First-principles data

At the r²SCAN level, Cu2InAlS2Se2 (space group C2) (remark: without LO-TO splitting) shows a maximum zone-center phonon frequency (no LO-TO splitting) of 410 cm-1.

At the HSE06 level, ordered K$_{0.5}$Na$_{0.5}$MgSn$_{2}$O$_{5}$F (space group C2/m) shows a mean atomic volume of 16.0 Å³ per atom.

According to HSE06, Cs$_{2}$TiCl$_{4}$Br$_{2}$ (space group C2/m) has a computed band gap of 3.13 eV.

According to r²SCAN+D3(BJ)-ATM, In2Si2S3O3 (space group P1) has a one-third of the trace of the high-frequency dielectric tensor of 5.380 and a directionally averaged long-wavelength refractive index of 2.320.

According to GGA-PBEsol, MoAu$_{3}$Zn$_{2}$ (space group P4/mmm) has an elastic constant C$_{33}$ of 202.6 GPa, an elastic constant C$_{44}$ of 71.83 GPa, a direction-averaged Drude plasma frequency of 6.273 eV, an in-plane Drude plasma frequency of 7.025 eV, a free-carrier plasma energy in the c direction of 4.399 eV and a (ρλ)_avg over directions of 9.813 10⁻¹⁶ Ω m².

At the AM05 level, WNbC$_{2}$ (space group Amm2) shows a computed band gap of 0.00 eV.

According to WC, RbAlSi (space group P$\bar{6}$m2) has an average electron effective mass of 0.27 m₀.

According to r²SCAN, CdZn5Te6 (space group P3m1) (remark: without LO-TO splitting) has a maximum zone-center phonon frequency (no LO-TO splitting) of 198 cm-1.

At the N12 level, Ti$_{2}$AlRh (space group P4/mmm) shows a formation energy per atom of -0.56 eV per atom.

According to GGA-PBEsol, ordered AlAs$_{0.25}$Sb$_{0.75}$ (space group Amm2) has a computed E$_{g}$^dir of 0.453 eV.

According to r²SCAN, Pt3Cd (space group Pm-3m) (+1.6% biaxial strain in the (001) plane, other dimensions held) has a density of states N(E) averaged over approximately E$_{F}$ ± 0.2 eV of 0.925 states/eV per atom, an average v$_{F}$ of 4.327 10⁵ m/s, an E(ε) − E(0) of 10.92 meV/atom and an average in-plane stress (σ$_{xx}$ + σ$_{yy}$)/2 (tensile > 0) of 6.452 GPa.

At the MACE-MPA-0 (machine-learned potential) level, RbLiBr2 (space group Immm) shows a mean atomic volume of 33.3 Å³ per atom. In the lab, RbLiBr2 (Cmcm) shows a volume of 31.56 Å³/atom (diffraction).